Computed values

crystal & space group & system & method & remark & result & measured \\
\hline
TiRu$_{2}$Al & P4/mmm, #123 & - & PBEsol & - & density of states within about 0.2 eV of the Fermi level 0.649 states/eV per atom; mean Fermi velocity 3.761 10⁵ m/s & - \\
Al4As3Sb & R3m & - & PET-OMAD-S+D3(BJ) (machine-learned potential) & without LO-TO splitting & top optical phonon 375 cm⁻¹ & - \\
SnGeO$_{4}$ & P$\bar{4}$2$_{1}$m, #113 & under +3.38% shear between [100] and [001] & PET-OMat-S (machine-learned potential) & - & energy relative to the unstrained cell 3.902 meV/atom; shear stress 3.304 GPa & - \\
ScInO3 & R3c & - & r²SCAN & - & energy of formation -2.8 eV per atom & - \\
GaBP$_{2}$ & P$\bar{4}$m2, #115 & - & r²SCAN & - & mean electron mass 0.26 electron masses & - \\
V3Si & P63/mmc & - & PET-OMat-S (machine-learned potential) & - & volume 13 Å³ per atom & V3Si (Pm-3n): volume 13.30 Å³/atom (diffraction) \\
HfTi2W3N6 & P3m1 & +2% biaxial strain in the (0001) plane & vdW-DF & - & calculated band gap 0.0 eV & - \\
B2 AuZn & Pm$\bar{3}$m, #221 & P = 10 GPa & LDA & - & density of states within about 0.2 eV of the Fermi level 0.230 states/eV per atom; mean Fermi velocity 14.66 10⁵ m/s & - \\